When KInC<sub>2</sub>O<sub>6</sub> (R-3, #148) is calculated with mBJ, the absorption edge at α = 10 μm⁻¹ is 6.852 eV, the reflectance at 589 nm is 4.134 %, the refractive index at 589 nm is 1.510, the Im(ñ) at 589 nm is 0.000, the refractive index at 193 nm is 1.743 and the Im(ñ) at 193 nm is 0.012.

We ran TPSS on polar orthorhombic HfO<sub>2</sub> (Pca2<sub>1</sub>, #29) and found that its calculated band gap is 4.5 eV. Experiment gives HfO2 (P21/c) a band gap of 5.9 eV.

We ran HSE06 hybrid DFT on Sc<sub>6</sub>WO<sub>12</sub> (scandium tungsten oxide) (R-3, #148) and found that its calculated band gap is 4.2 eV.

When V<sub>2</sub>PdAuS<sub>4</sub> (vanadium palladium gold sulfide) (P312, #149) (+1% strain applied along the [0001] axis) is calculated with GGA-PBEsol, the cell volume per atom is 16 Å³/atom.

We ran GGA-PBEsol on the Ru-Al compound RuAl<sub>2</sub> (I4/mmm, #139) (-1% strain applied along the [110] axis) and found that its reflectance at 589 nm is 44.54 %, its refractive index at 589 nm is 4.832, its Im(ñ) at 589 nm is 0.915, its refractive index at 193 nm is 2.227 and its Im(ñ) at 193 nm is 2.904.

We ran r2SCAN meta-GGA on V4InAlC2 (P-6m2) (at 6 GPa) and found that its a is 2.919 angstrom, its c is 13.19 angstrom, its crystallographic density D<sub>x</sub> is 6.306 g/cm³, its mean nearest-neighbour distance is 2.199 angstrom, its smallest first-neighbour distance of carbon is 2.001 angstrom and its longest C–X distance (X = first-shell neighbor) is 2.014 angstrom.

When Nb<sub>4</sub>Ge<sub>3</sub> (niobium germanide) (I4/mmm, #139) is calculated with rMS-RPBEl (remark: doubtful: it includes the strain energy of another functional's geometry), the E<sub>form</sub> is -0.4 eV/atom.

We ran rVV10 on PtV2S6 (C2/m) (-2% uniaxial strain along [010]) and found that its cell volume per atom is 18 Å³/atom.